Computed values

BaSrNiPoO6 (F-43m)
functional: r2SCAN+U
mean atomic volume: 13.7 Å³ per atom

CeIr3Si2 (Imma)
functional: PBE
mean atomic volume: 16.6 Å³ per atom
experiment: volume = 16.33 Å³/atom (diffraction)

Cs2RbTaS4 (Pnma)
functional: HSE06
mean atomic volume: 36.4 Å³ per atom

Cs2Hg3Te4 (Pnma)
functional: r2SCAN+rVV10
mean atomic volume: 40.2 Å³ per atom

PuSiO4 (I41/amd)
functional: r2SCAN
mean atomic volume: 12.6 Å³ per atom

Tl3Ag5Se4 (Pm), no spin
functional: PBE
mean atomic volume: 27.1 Å³ per atom

CoSnO3 (R-3)
functional: PBE
mean atomic volume: 11.7 Å³ per atom

Rb4NaTlO4 (P2_12_12)
functional: r2SCAN
mean atomic volume: 21.6 Å³ per atom

VCo2Be (Fm-3m)
functional: r2SCAN
mean atomic volume: 10.3 Å³ per atom

Rb2AlF5 (P4/mmm)
functional: r2SCAN+rVV10
mean atomic volume: 17.6 Å³ per atom

cubic CoO (Fm-3m)
functional: r2SCAN+rVV10
mean atomic volume: 9.4 Å³ per atom
experiment: volume = 9.65 Å³/atom (diffraction)

NbBeB (P-6m2)
functional: PBE
mean atomic volume: 10.1 Å³ per atom